* ordered Cd₀.₂₅Zn₀.₇₅O [Cm]: PBE0@PBE calculated band gap 2.68 eV [experiment: Cd0.25Zn0.75O (alloy, P63mc): band gap 2.46 eV (film, near-band-edge luminescence)]
* antiperovskite Ca3SnO [Pm-3m], +2.25% uniaxial strain along [001], other dimensions held: PBE mean nearest-neighbour (NN) spacing 2.636 Å, shortest O–X distance (X in the first shell) 2.424 Å, longest center-to-vertex distance in the O coordination polyhedron 2.479 Å
* ordered Hf₀.₅Zr₀.₅O₂ [P4̄m2], -0.75% biaxial strain in the (001) plane: LDA strain-induced change in total energy 2.660 meV per atom, mean in-plane stress σ∥ (positive = tensile) -4.844 GPa
* Co₃IrSi₈ [Cmmm], at 4 GPa: PBE a 7.614 Å, lattice constant b 10.94 Å, cell parameter along the c axis 3.804 Å, density 6.224 g/cm³, mean nearest-neighbour (NN) spacing 2.309 Å, mean Ir-site bond distance (CN = 8) 2.437 Å
* hexagonal NiS, +1% uniaxial strain along [1-100]: PBE (remark: doubtful) mean carrier speed at the Fermi energy 3.484 10⁵ m/s
* Hf₂SiN₄ [Imma]: MACE-MPA-0 (machine-learned potential) cell volume per atom 11.6 Å³/atom
* PbCdSSe [Pmm2]: PBEsol calculated band gap 0.81 eV
* RuFe₂Pd [P4/mmm], -1.6% uniaxial strain along [100]: PBEsol (remark: doubtful) calculated band gap 0.00 eV
* ordered Ga₀.₅In₀.₅ [R3̄m]: PBEsol E_f 0.04 eV per atom
* CdGa₂S₄ [I4̄]: LDA cell volume per atom 21.4 Å³/atom [experiment: volume 22.37 Å³/atom (diffraction)]
* NiCo2Se4 [Fd-3m]: PBEsol cell volume per atom 16.4 Å³/atom
* Cu₂H₂OS [Pm], -1.6% biaxial strain in the (001) plane: PBE cell volume per atom 11.8 Å³/atom
* ZrAg [R3̄m]: EAM (force field) cell volume per atom 20.4 Å³/atom [experiment: ZrAg (P4/nmm): volume 19.85 Å³/atom (diffraction)]
* TaWS₂Se₂ [P3m1]: LDA (remark: doubtful: it includes the strain energy of another functional's geometry) E_f -0.91 eV per atom
* Co₃Cu₃Cd₂N₂ [P4̄m2]: HSE03 net magnetization 0.47 μ_B/atom
* SiO2 [P6222], +0.5% biaxial strain in the (0001) plane: mBJ (remark: doubtful: the pseudopotential, basis or grid may have caused an error) calculated band gap 8.39 eV [experiment: unstrained SiO2 (amorphous, fused silica): band gap 8.9 eV]
* Ni₄Al₂BiSb [Pm]: LDA a 5.226 Å, lattice constant b 3.842 Å, cell parameter along the c axis 5.756 Å, density 8.901 g/cm³, mean nearest-neighbour (NN) spacing 2.449 Å, conventional-cell β 90.31 °
* Mg2ZnO3 [P-3m1], -1% biaxial strain in the (11-20) plane: PBEsol CBM effective mass 0.31 m_0
* ordered Si₁.₅Ge₀.₅C [I4̄m2], -1.5% biaxial strain in the (001) plane: PBEsol (remark: doubtful) strain-induced change in total energy 5.209 meV per atom
* Sr3BPO3 [P63/mmc], on the lattice of Ba3BPO3: PBE calculated direct band gap 1.394 eV
* ordered Hg₀.₇₅Zn₀.₂₅Te [P4̄m2]: r2SCAN (remark: without LO-TO splitting) highest-frequency Γ mode without LO–TO splitting 170 cm^-1
* Hf₃Si₃N₈ [Imm2]: PBE density 7.393 g/cm³, mean nearest-neighbour (NN) spacing 1.810 Å, a 6.309 Å, lattice constant b 6.977 Å, cell parameter along the c axis 7.468 Å, average distance from the Hf site to its first coordination shell 2.199 Å
* B2 NiAl [Pm3̄m]: PBEsol density of electronic states g(E) within roughly 0.2 eV on either side of the Fermi level 0.414 states/eV per atom, mean carrier speed at the Fermi energy 7.344 10⁵ m/s
* Mg3Zn3W2N8 [Pm]: mBJ (remark: doubtful) orientationally averaged effective hole mass (harmonic average) 1.528 m_0